Computed values

Formula; Space group; System; Theory; Result; expt.
intermetallic Fe4Pd5; I4/mmm; chromium at the iron position, 1/12 substitution; r²SCAN; "density of states within about 0.4 eV of the Fermi level 0.700 states/eV per atom; spin polarisation near the Fermi level -46.95 %; net spin moment of the cell 43.22 μB; largest spin moment on one atom 3.424 μB"; -
potassium bismuth disulfide; P-3m1; (10-10) slab, 10.5 Å thick film; sX-LDA; calculated band gap 1.9 eV; bulk KBiS2 (R-3m): band gap = 1.55 eV (powder, diffuse reflectance)